First-principles data

We ran r2SCAN on Ba₂BiZnO₆ (Fm-3m) (remark: metallic, and in good metals electrons carry most of the heat) and found that its bulk over shear modulus is 2.58, its longitudinal sound speed is 4.71 km/s, its transverse sound speed is 2.38 km/s, its mean sound speed is 2.67 km/s, its Debye temperature is 327 K and its minimum lattice thermal conductivity is 0.89 W/(m K).
We ran r2SCAN on Ta₃Nb₄Zn (P4/mmm) (remark: metallic, and in good metals electrons carry most of the heat) and found that its bulk over shear modulus is 3.96, its longitudinal sound speed is 4.56 km/s, its transverse sound speed is 1.98 km/s, its mean sound speed is 2.24 km/s, its Debye temperature is 257 K and its minimum lattice thermal conductivity is 0.70 W/(m K).
We ran r2SCAN on RhCuAg (P4/nmm) (remark: metallic, and in good metals electrons carry most of the heat) and found that its bulk over shear modulus is 2.63, its longitudinal sound speed is 4.73 km/s, its transverse sound speed is 2.37 km/s, its mean sound speed is 2.66 km/s, its Debye temperature is 328 K and its minimum lattice thermal conductivity is 0.90 W/(m K).
We ran r2SCAN on Mo3MnB3 (Cmcm) (remark: metallic, and in good metals electrons carry most of the heat) and found that its bulk over shear modulus is 1.55, its longitudinal sound speed is 7.87 km/s, its transverse sound speed is 4.64 km/s, its mean sound speed is 5.14 km/s, its Debye temperature is 700 K and its minimum lattice thermal conductivity is 2.0 W/(m K).
We ran r2SCAN on ScCo5 (F-43m) (remark: metallic, and in good metals electrons carry most of the heat) and found that its bulk over shear modulus is 2.66, its longitudinal sound speed is 5.77 km/s, its transverse sound speed is 2.89 km/s, its mean sound speed is 3.24 km/s, its Debye temperature is 415 K and its minimum lattice thermal conductivity is 1.2 W/(m K).
We ran r2SCAN on TlScMo2O8 (P-3m1) and found that its bulk over shear modulus is 2.01, its longitudinal sound speed is 3.83 km/s, its transverse sound speed is 2.10 km/s, its mean sound speed is 2.34 km/s, its Debye temperature is 265 K and its minimum lattice thermal conductivity is 0.65 W/(m K).
We ran r2SCAN on SrAg₂SiSe₂S₂ (C2) and found that its bulk over shear modulus is 2.68, its longitudinal sound speed is 3.71 km/s, its transverse sound speed is 1.85 km/s, its mean sound speed is 2.08 km/s, its Debye temperature is 215 K and its minimum lattice thermal conductivity is 0.50 W/(m K).
When Ca₂AgGa₂ (C2/m) is calculated with r2SCAN (remark: metallic, and in good metals electrons carry most of the heat), the bulk over shear modulus is 2.06, the longitudinal sound speed is 4.20 km/s, the transverse sound speed is 2.28 km/s, the mean sound speed is 2.54 km/s, the Debye temperature is 263 K and the minimum lattice thermal conductivity is 0.59 W/(m K).
When Ca₂Au₄Al₃Ge (P-4m2) is calculated with r2SCAN (remark: metallic, and in good metals electrons carry most of the heat), the bulk over shear modulus is 3.34, the longitudinal sound speed is 3.80 km/s, the transverse sound speed is 1.76 km/s, the mean sound speed is 1.98 km/s, the Debye temperature is 217 K and the minimum lattice thermal conductivity is 0.55 W/(m K).
We ran r2SCAN on Ba₂Pd₅Ga₄ (Fmmm) (remark: metallic, and in good metals electrons carry most of the heat) and found that its bulk over shear modulus is 2.79, its longitudinal sound speed is 3.83 km/s, its transverse sound speed is 1.88 km/s, its mean sound speed is 2.12 km/s, its Debye temperature is 229 K and its minimum lattice thermal conductivity is 0.56 W/(m K).
We ran r2SCAN on Sc₈C₅ (C2/m) (remark: metallic, and in good metals electrons carry most of the heat) and found that its bulk over shear modulus is 2.09, its longitudinal sound speed is 7.09 km/s, its transverse sound speed is 3.83 km/s, its mean sound speed is 4.28 km/s, its Debye temperature is 503 K and its minimum lattice thermal conductivity is 1.3 W/(m K).
When SrSi2-type BaSi₂ is calculated with r2SCAN, the bulk over shear modulus is 1.49, the longitudinal sound speed is 5.08 km/s, the transverse sound speed is 3.02 km/s, the mean sound speed is 3.35 km/s, the Debye temperature is 339 K and the minimum lattice thermal conductivity is 0.71 W/(m K). In the lab, BaSi2 (Pnma) shows a longitudinal speed of sound of 4.1 km/s (measured sound velocity) and a Debye temperature of 260 K.
We ran r2SCAN on Mg₃WRh₄ (I4/mmm) (remark: metallic, and in good metals electrons carry most of the heat) and found that its bulk over shear modulus is 1.89, its longitudinal sound speed is 5.44 km/s, its transverse sound speed is 3.03 km/s, its mean sound speed is 3.38 km/s, its Debye temperature is 410 K and its minimum lattice thermal conductivity is 1.1 W/(m K).
When Nb₃C (Pmmn) is calculated with r2SCAN (remark: metallic, and in good metals electrons carry most of the heat), the bulk over shear modulus is 2.26, the longitudinal sound speed is 6.44 km/s, the transverse sound speed is 3.40 km/s, the mean sound speed is 3.80 km/s, the Debye temperature is 455 K and the minimum lattice thermal conductivity is 1.2 W/(m K).
We ran r2SCAN on Sc₅MgAg₆ (Immm) (remark: metallic, and in good metals electrons carry most of the heat) and found that its bulk over shear modulus is 2.59, its longitudinal sound speed is 4.48 km/s, its transverse sound speed is 2.26 km/s, its mean sound speed is 2.54 km/s, its Debye temperature is 280 K and its minimum lattice thermal conductivity is 0.69 W/(m K).
We ran r2SCAN on ScTiCo (P-62m) (remark: metallic, and in good metals electrons carry most of the heat) and found that its bulk over shear modulus is 4.16, its longitudinal sound speed is 5.50 km/s, its transverse sound speed is 2.35 km/s, its mean sound speed is 2.65 km/s, its Debye temperature is 311 K and its minimum lattice thermal conductivity is 0.88 W/(m K).
We ran r2SCAN on Ba₃MgGeN₄ (Pnna) and found that its bulk over shear modulus is 2.18, its longitudinal sound speed is 4.50 km/s, its transverse sound speed is 2.40 km/s, its mean sound speed is 2.68 km/s, its Debye temperature is 302 K and its minimum lattice thermal conductivity is 0.74 W/(m K).
We ran r2SCAN on Cu7In3 (P-1) (remark: metallic, and in good metals electrons carry most of the heat) and found that its bulk over shear modulus is 2.41, its longitudinal sound speed is 4.49 km/s, its transverse sound speed is 2.32 km/s, its mean sound speed is 2.60 km/s, its Debye temperature is 318 K and its minimum lattice thermal conductivity is 0.86 W/(m K).
We ran r2SCAN on Fe₆IrPt (P4/mmm) (remark: metallic, and in good metals electrons carry most of the heat) and found that its bulk over shear modulus is 2.62, its longitudinal sound speed is 5.19 km/s, its transverse sound speed is 2.61 km/s, its mean sound speed is 2.93 km/s, its Debye temperature is 372 K and its minimum lattice thermal conductivity is 1.1 W/(m K).
We ran r2SCAN+rVV10 on C₁₄H₁₄BrFO (P1) and found that its bulk over shear modulus is 2.11, its longitudinal sound speed is 3.57 km/s, its transverse sound speed is 1.92 km/s, its mean sound speed is 2.15 km/s, its Debye temperature is 303 K and its minimum lattice thermal conductivity is 0.93 W/(m K).
When YWB₃ (P2₁/m) is calculated with r2SCAN (remark: metallic, and in good metals electrons carry most of the heat), the bulk over shear modulus is 1.28, the longitudinal sound speed is 7.10 km/s, the transverse sound speed is 4.39 km/s, the mean sound speed is 4.84 km/s, the Debye temperature is 640 K and the minimum lattice thermal conductivity is 1.7 W/(m K).
We ran r2SCAN+rVV10 on K₂CuSb (Cmcm) and found that its bulk over shear modulus is 2.25, its longitudinal sound speed is 3.12 km/s, its transverse sound speed is 1.65 km/s, its mean sound speed is 1.84 km/s, its Debye temperature is 173 K and its minimum lattice thermal conductivity is 0.36 W/(m K).
When MnCo₃P₄ (Pm) is calculated with r2SCAN (remark: metallic, and in good metals electrons carry most of the heat), the bulk over shear modulus is 1.43, the longitudinal sound speed is 7.57 km/s, the transverse sound speed is 4.55 km/s, the mean sound speed is 5.04 km/s, the Debye temperature is 667 K and the minimum lattice thermal conductivity is 1.8 W/(m K).
We ran r2SCAN on ZrSiAs₂ (Pm) (remark: metallic, and in good metals electrons carry most of the heat) and found that its bulk over shear modulus is 1.39, its longitudinal sound speed is 5.94 km/s, its transverse sound speed is 3.60 km/s, its mean sound speed is 3.98 km/s, its Debye temperature is 447 K and its minimum lattice thermal conductivity is 1.0 W/(m K).
When Mg₂Ni₄ZnGe₃ (P-4m2) is calculated with r2SCAN (remark: metallic, and in good metals electrons carry most of the heat), the bulk over shear modulus is 5.58, the longitudinal sound speed is 4.73 km/s, the transverse sound speed is 1.80 km/s, the mean sound speed is 2.04 km/s, the Debye temperature is 248 K and the minimum lattice thermal conductivity is 0.78 W/(m K).
When C22H18CuN2O18Yb2 (P-1) is calculated with r2SCAN+rVV10, the bulk over shear modulus is 2.05, the longitudinal sound speed is 3.64 km/s, the transverse sound speed is 1.98 km/s, the mean sound speed is 2.21 km/s, the Debye temperature is 306 K and the minimum lattice thermal conductivity is 0.91 W/(m K).
When Ca3Ni4Si4N3 (I4/mmm) is calculated with r2SCAN (remark: metallic, and in good metals electrons carry most of the heat), the bulk over shear modulus is 2.15, the longitudinal sound speed is 6.99 km/s, the transverse sound speed is 3.74 km/s, the mean sound speed is 4.18 km/s, the Debye temperature is 519 K and the minimum lattice thermal conductivity is 1.4 W/(m K).
We ran r2SCAN on Ba₃Zn₂Si₂ (C2/m) (remark: metallic, and in good metals electrons carry most of the heat) and found that its bulk over shear modulus is 2.23, its longitudinal sound speed is 3.13 km/s, its transverse sound speed is 1.66 km/s, its mean sound speed is 1.86 km/s, its Debye temperature is 177 K and its minimum lattice thermal conductivity is 0.37 W/(m K).
When BaIn₂As₂ (P2₁/m) is calculated with r2SCAN+rVV10, the bulk over shear modulus is 1.66, the longitudinal sound speed is 3.61 km/s, the transverse sound speed is 2.09 km/s, the mean sound speed is 2.32 km/s, the Debye temperature is 224 K and the minimum lattice thermal conductivity is 0.46 W/(m K).
We ran r2SCAN on PbAl₂Si₂O₈ (C2/c) and found that its bulk over shear modulus is 2.64, its longitudinal sound speed is 5.23 km/s, its transverse sound speed is 2.62 km/s, its mean sound speed is 2.94 km/s, its Debye temperature is 365 K and its minimum lattice thermal conductivity is 1.0 W/(m K).
We ran r2SCAN+rVV10 on La₂CuScTe₅ (Cmc2₁) and found that its bulk over shear modulus is 1.88, its longitudinal sound speed is 3.87 km/s, its transverse sound speed is 2.16 km/s, its mean sound speed is 2.41 km/s, its Debye temperature is 233 K and its minimum lattice thermal conductivity is 0.48 W/(m K).
When Li₂CO₃ (P6₃/mcm) is calculated with r2SCAN, the bulk over shear modulus is 1.80, the longitudinal sound speed is 7.51 km/s, the transverse sound speed is 4.25 km/s, the mean sound speed is 4.72 km/s, the Debye temperature is 702 K and the minimum lattice thermal conductivity is 2.2 W/(m K).